First-principles data

Crystal; Space group; System; expt.; Functional; Remark; Result
RhPt2Ni2Al5; P4/mmm; (110) surface, 4.2 Å film; -; HSEsol+SOC; -; density of states within about 0.2 eV of the Fermi level 0.412 states/eV per atom
ordered In0.5Ga0.5BN2; No. 121; neutral Ga antisite on the In site, vs. pure elements, 72 atoms/cell; -; MS2; doubtful: it includes the strain energy of another functional's geometry; defect formation energy -2.53 eV
Cr4W3V; No. 123; (110) face, 8.4 Å thin film; -; HSEsol; -; work function 5.02 eV
Hg4Au3AgSe2S2; No. 1; -; -; PBEsol; -; "hole mass (harmonic mean over directions) 0.225 m_e; energy of mixing from AgAu3Hg4S4 and AgAu3Hg4Se4 in the P-1 structure 0.918 meV/atom"
ordered Na0.5Li0.5O; No. 194; (11-20) face, 6.6 Å thin film; -; HSE06; -; electron affinity 0.83 eV
AlLa3S6; No. 146; -; -; PET-MAD-S 1.6 (machine-learned potential); -; volume 25.5 Å³/atom
AgAuMg2; No. 225; (110) face, 9.2 Å thin film; -; r2SCAN; doubtful; work function 4.03 eV
ordered Hf0.25Zr0.75S1.5Se0.5; No. 10; Ta at the Zr position (site 3 of 3), site fraction 1/6; -; rVV10; doubtful: the moment doesn't fit the electron count, so bands are partly filled on this k-mesh; "net spin moment of the cell 0.539 μB; largest spin moment on one atom 0.201 μB"
Ni3RuLa2Si4; No. 115; Fe at the Ru position, site fraction 1/4; -; BEEF-vdW; -; density of states within about 0.4 eV of the Fermi level 0.548 states/eV per atom
Ba2PN3; No. 2; (001) face, 18.8 Å thin film; -; r2SCAN; -; ionization energy 3.23 eV
BeNa2GeSe4; No. 82; neutral Na vacancy (site 2 of 2), 32-site supercell; -; r2SCAN; -; "mean outward shift of the defect site's first shell of neighbours -0.132 Å; largest shift of a host atom 0.444 Å"
CrB-type SrGe; No. 63; -; volume = 28.46 Å³/atom (diffraction); r2SCAN+SOC; -; volume 28.8 Å³/atom
SnPb4Te5; No. 139; -; -; r2SCAN; -; volume 34.4 Å³/atom
TiCl2; No. 160; two-dimensional crystal, number of layers: 3; -; r2SCAN+rVV10; -; calculated band gap 0.92 eV
ordered Mg0.25Zn0.75Te; -; (11-20)-oriented film, roughly 11 Å in thickness, outermost Te sites occupied by Se; -; PBEsol; -; "mean distance to the nearest neighbour 2.575 Å; height between the outermost atoms 8.921 Å; distance from a replaced site to the nearest atom of the rest of the film 2.376 Å"
AuPt3; No. 47; (110) face, 9.1 Å thin film; -; AM05; -; density of states within about 0.2 eV of the Fermi level 1.518 states/eV per atom